First-principles data

When MgLaCu₂ (space group P6₃/mmc) is calculated with r2SCAN, the cell length a is 4.538 Å, the c-axis lattice parameter is 9.385 Å, the mass per unit volume is 5.760 g cm⁻³ and the average nearest-neighbor distance is 2.730 Å. Experiment gives MgLaCu2 (P63/mmc) a = 4.67, c = 8.873 Å (ZrPt2Al type). We ran r2SCAN on Cd₂HgAsI₃ (space group Pm) and found that its cell length a is 7.518 Å, its b-axis lattice constant is 4.607 Å, its c-axis lattice parameter is 7.875 Å, its mass per unit volume is 5.364 g cm⁻³, its average nearest-neighbor distance is 2.697 Å and its lattice angle β of the conventional cell is 90.06 °. We ran r2SCAN on SrMg₂Ti₂O₇ (space group Imm2) (at a pressure of 12 GPa) and found that its cell length a is 3.904 Å, its b-axis lattice constant is 16.15 Å, its c-axis lattice parameter is 3.929 Å, its mass per unit volume is 4.610 g cm⁻³, its average nearest-neighbor distance is 1.975 Å and its minimum first-shell distance around Mg is 1.966 Å. When TiTa₂Mo (space group P4/mmm) is calculated with PBEsol, the cell length a is 3.200 Å, the c-axis lattice parameter is 6.521 Å, the mass per unit volume is 12.58 g cm⁻³ and the average nearest-neighbor distance is 2.767 Å. When VPtGe (space group P2₁/m) is calculated with PBEsol, the cell length a is 4.007 Å, the b-axis lattice constant is 3.374 Å, the c-axis lattice parameter is 6.425 Å, the mass per unit volume is 12.39 g cm⁻³, the average nearest-neighbor distance is 2.544 Å and the lattice angle β of the conventional cell is 100.4 °. When KAuO₂ (space group Cmcm) ((001)-plane biaxial strain: -1.5%) is calculated with r2SCAN, the cell length a is 4.168 Å, the b-axis lattice constant is 11.81 Å, the c-axis lattice parameter is 6.035 Å, the mass per unit volume is 5.992 g cm⁻³, the average nearest-neighbor distance is 2.161 Å and the minimum first-shell distance around O is 2.004 Å. Experiment gives unstrained KAuO2 (Pmmm) a density of 7.06 g/cm³ (X-ray powder diffraction). When PtNi₅ (space group P2/m) is calculated with r2SCAN, the cell length a is 3.590 Å, the b-axis lattice constant is 3.583 Å, the c-axis lattice parameter is 5.631 Å, the mass per unit volume is 11.82 g cm⁻³, the average nearest-neighbor distance is 2.483 Å and the mean nearest-neighbour (NN) distance of platinum for a coordination number of 12 is 2.553 Å. When NbV₂Al₃ (space group C2/m) is calculated with r2SCAN, the cell length a is 9.022 Å, the b-axis lattice constant is 3.868 Å, the c-axis lattice parameter is 5.566 Å, the mass per unit volume is 5.101 g cm⁻³, the average nearest-neighbor distance is 2.667 Å and the lattice angle β of the conventional cell is 112.4 °. When Nb4VRu (space group P4/mmm) is calculated with r2SCAN, the cell length a is 3.199 Å, the c-axis lattice parameter is 9.657 Å, the mass per unit volume is 8.797 g cm⁻³ and the average nearest-neighbor distance is 2.749 Å. When CdBe₇S₅Se₃ (space group P3m1) ((0001)-plane biaxial strain: +1%) is calculated with r2SCAN, the cell length a is 3.626 Å, the c-axis lattice parameter is 23.78 Å, the mass per unit volume is 3.512 g cm⁻³, the average nearest-neighbor distance is 2.166 Å, the minimum first-shell distance around Be is 2.084 Å and the maximum first-shell bond length around beryllium is 2.235 Å. When Sr2Ru4Si2AsP (space group Amm2) (-3% uniaxial strain along [010]) is calculated with r2SCAN, the cell length a is 5.926 Å, the b-axis lattice constant is 5.734 Å, the c-axis lattice parameter is 10.70 Å, the mass per unit volume is 6.774 g cm⁻³, the average nearest-neighbor distance is 2.506 Å and the minimum first-shell distance around P is 2.298 Å. We ran r2SCAN on Hf₂ZrN₂ (space group R3m) and found that its cell length a is 3.214 Å, its c-axis lattice parameter is 23.75 Å, its mass per unit volume is 11.16 g cm⁻³ and its average nearest-neighbor distance is 2.242 Å. When Sr₂Ta₂O₇ (space group Cmcm) (at a pressure of 15 GPa) is calculated with r2SCAN, the cell length a is 3.898 Å, the b-axis lattice constant is 25.63 Å, the c-axis lattice parameter is 5.545 Å, the mass per unit volume is 7.781 g cm⁻³, the average nearest-neighbor distance is 1.997 Å and the minimum first-shell distance around O is 1.819 Å. As measured, Sr2Ta2O7 (Cmcm) has a = 3.938, b = 27.199, c = 5.693 Å (on the paper's own axes). When ordered Cu₃Sn₀.₅Ge₀.₅ (space group P6̄m2) is calculated with r2SCAN, the cell length a is 5.389 Å, the c-axis lattice parameter is 4.213 Å, the mass per unit volume is 8.972 g cm⁻³ and the average nearest-neighbor distance is 2.584 Å. When ordered MnIn₀.₅Ga₀.₅ (space group P4/mmm) is calculated with PBEsol, the cell length a is 2.813 Å, the c-axis lattice parameter is 7.283 Å, the mass per unit volume is 8.485 g cm⁻³ and the average nearest-neighbor distance is 2.629 Å. We ran r2SCAN on TiPdGe (space group P6̄2m) and found that its cell length a is 6.594 Å, its c-axis lattice parameter is 3.716 Å, its mass per unit volume is 8.080 g cm⁻³ and its average nearest-neighbor distance is 2.562 Å. In experiments on it, a = 6.603, c = 3.7 Å (X-ray diffraction). When ordered In₀.₆Ga₀.₄P₀.₄As₀.₆ (space group R3m) is calculated with r2SCAN, the cell length a is 4.136 Å, the c-axis lattice parameter is 50.84 Å, the mass per unit volume is 5.098 g cm⁻³ and the average nearest-neighbor distance is 2.488 Å. When LiZnCl₃ (space group Cmc2₁) is calculated with rVV10, the cell length a is 3.696 Å, the b-axis lattice constant is 19.17 Å, the c-axis lattice parameter is 6.144 Å, the mass per unit volume is 2.727 g cm⁻³ and the average nearest-neighbor distance is 2.317 Å. When ordered Zn₀.₅Hg₀.₅O (space group C2/c) ((001)-plane biaxial strain: -3%) is calculated with r2SCAN, the cell length a is 12.20 Å, the b-axis lattice constant is 3.049 Å, the c-axis lattice parameter is 5.801 Å, the mass per unit volume is 9.544 g cm⁻³, the average nearest-neighbor distance is 2.018 Å and the minimum first-shell distance around Hg is 2.008 Å. We ran r2SCAN+rVV10 on GeClBr (space group Pmn2₁) and found that its cell length a is 3.914 Å, its b-axis lattice constant is 6.966 Å, its c-axis lattice parameter is 6.435 Å, its mass per unit volume is 3.558 g cm⁻³ and its average nearest-neighbor distance is 2.434 Å. We ran r2SCAN on BaAuSn₃ (space group I4mm) and found that its cell length a is 5.061 Å, its c-axis lattice parameter is 11.17 Å, its mass per unit volume is 8.017 g cm⁻³, its average nearest-neighbor distance is 2.962 Å and its mean nearest-neighbour (NN) distance of tin for a coordination number of 4 is 2.925 Å. In experiments on BaAuSn3 (I4mm), a = 4.997, c = 11.111 Å (293 K, diffraction). We ran HSE06 on Ag₂CdSiSSe₃ (space group Cm) ((001)-plane biaxial strain: +1%) and found that its cell length a is 8.187 Å, its b-axis lattice constant is 8.294 Å, its c-axis lattice parameter is 7.180 Å, its mass per unit volume is 5.153 g cm⁻³, its average nearest-neighbor distance is 2.360 Å and its minimum first-shell distance around Ag is 2.546 Å. When zincblende HgSe ((111)-plane biaxial strain: -1%) is calculated with r2SCAN, the cell length a is 6.171 Å, the mass per unit volume is 7.903 g cm⁻³, the average nearest-neighbor distance is 2.671 Å, the minimum first-shell distance around Hg is 2.671 Å, the maximum first-shell bond length around mercury is 2.673 Å and the relative change in the (111) interplanar spacing is 0.939 %. Experiment gives unstrained HgSe (zincblende, F-43m) a = 6.085 Å (293 K) and a density of 8.24 g/cm³. We ran PBEsol on Mn₃FeNi₂ (space group P4/mmm) and found that its cell length a is 2.849 Å, its c-axis lattice parameter is 8.439 Å, its mass per unit volume is 8.194 g cm⁻³, its average nearest-neighbor distance is 2.449 Å and its mean nearest-neighbour (NN) distance of iron for a coordination number of 8 is 2.428 Å. When HfZr₂Nb₆Mo₃ (space group Cmmm) is calculated with PBEsol (remark: doubtful: the k-mesh, or the interpolation on it, may be too coarse), the cell length a is 4.555 Å and the b-axis lattice constant is 13.69 Å. We ran r2SCAN on SrMoF6 (space group I4/m) (+1% uniaxial strain along [110]) and found that its cell length a is 6.207 Å, its c-axis lattice parameter is 8.733 Å, its mass per unit volume is 2.938 g cm⁻³, its average nearest-neighbor distance is 2.012 Å, its minimum first-shell distance around Sr is 2.397 Å and its maximum first-shell bond length around strontium is 2.469 Å. When RuIn₃ (space group P4₂/mnm) (ε_[110] = +0.8%, uniaxial) is calculated with r2SCAN, the cell length a is 7.047 Å, the c-axis lattice parameter is 7.269 Å, the mass per unit volume is 8.198 g cm⁻³, the average nearest-neighbor distance is 2.674 Å, the minimum first-shell distance around In is 2.653 Å and the maximum first-shell bond length around indium is 2.786 Å. In the lab, unstrained RuIn3 (P42/mnm) shows a = 6.995, c = 7.236 Å (powder X-ray diffraction). When GeSi4 (space group I-4m2) (at 1 GPa) is calculated with HSE06, the cell length a is 3.867 Å, the c-axis lattice parameter is 27.28 Å, the mass per unit volume is 3.013 g cm⁻³, the average nearest-neighbor distance is 2.359 Å, the minimum first-shell distance around Si is 2.352 Å and the maximum first-shell bond length around silicon is 2.385 Å. We ran r2SCAN on chalcopyrite CuTlTe₂ ((001)-plane biaxial strain: -1%) and found that its cell length a is 6.244 Å, its c-axis lattice parameter is 12.81 Å, its mass per unit volume is 6.959 g cm⁻³, its average nearest-neighbor distance is 2.654 Å, its minimum first-shell distance around Te is 2.570 Å and its maximum first-shell bond length around tellurium is 2.570 Å. When Mg₄Bi₂AsPO₁₂ (space group Amm2) (at a pressure of 3 GPa) is calculated with r2SCAN, the cell length a is 5.309 Å, the b-axis lattice constant is 7.785 Å, the c-axis lattice parameter is 11.90 Å, the mass per unit volume is 5.492 g cm⁻³, the average nearest-neighbor distance is 1.813 Å and the maximum first-shell bond length around arsenic is 1.684 Å. We ran r2SCAN on CsBe₄P₃ (space group P4/mmm) and found that its cell length a is 3.681 Å, its c-axis lattice parameter is 10.11 Å, its mass per unit volume is 3.172 g cm⁻³ and its average nearest-neighbor distance is 2.364 Å. We ran r2SCAN on ordered CaSn₀.₅Ge₀.₅Se₂ (space group P2/m) ((001)-plane biaxial strain: -1.5%) and found that its cell length a is 7.128 Å, its b-axis lattice constant is 4.112 Å, its c-axis lattice parameter is 7.350 Å, its mass per unit volume is 4.784 g cm⁻³, its average nearest-neighbor distance is 2.924 Å and its minimum first-shell distance around Ca is 2.913 Å.